First-principles data

HSE06 gives KMnFeF6 (space group Pmmm) a band gap by HSE06 of 2.07 eV.
G0W0 from HSE06 gives LaMoO4Br (space group #2) (start: HSE06) a least direct gap by G0W0 from HSE06 of 5.31 eV and an excess of the least direct gap over the band gap by G0W0 from HSE06 of 0.46 eV.
r2SCAN gives LiYSi (space group P63/mmc) a density of 3.47 g/cm³, an energy above competing phases of 16 meV/atom, a cohesive energy of 4.11 eV/atom and a states at Fermi level of 0.16 per eV per atom.
r2SCAN+rVV10 gives Tl2PdTe2 (space group #55) a density of 8.77 g/cm³, a cohesive energy of 3.19 eV/atom and a states at Fermi level of 0.139 per eV per atom.
PBE gives HfTaMo2 (space group #225) a volume of 17.5 Å³ per atom.
r2SCAN+rVV10 gives CoCl (space group #225) a formation energy of -0.32 eV per atom.
As measured, BaIrIn4 (Pmma) has a volume of 25.03 Å³/atom (273 K, diffraction). r2SCAN predicts that BaIrIn4 (space group Cmcm) has a volume of 25.8 Å³ per atom.
r2SCAN gives ZnGe2P2 (space group #141) a density of 4.40 g/cm³, an energy above competing phases of 51 meV/atom and a cohesive energy of 3.38 eV/atom.
r2SCAN predicts that MgMn6Ga4Sn2 (space group #191) has a magnetic moment of 0.00 μB per atom.
r2SCAN predicts that Cs2K4Fe2O5 (space group #12) has a density of 3.72 g/cm³ and a cohesive energy of 3.64 eV/atom.
r2SCAN+rVV10 predicts that BeMnSe2 (space group #122) has a volume of 20.4 Å³ per atom.
r2SCAN+rVV10 gives Ag2UCl6 (space group #174) a theoretical band gap of 0.97 eV.
r2SCAN predicts that Pt9B (space group #160) has a volume of 14.5 Å³ per atom.
HSEsol gives ZnAl2Se4 (space group #25) a formation energy of -0.93 eV per atom.
In the lab, TlS (α-NaFeO2 type, R-3m) shows an optical gap of 1.0 eV (normal conditions, approximate, optical absorption). r2SCAN predicts that TlS (space group #33) has a theoretical least direct gap of 1.42 eV.
r2SCAN+rVV10 predicts that PdCl2 (space group #136) has a magnetic moment of 0.00 μB per atom.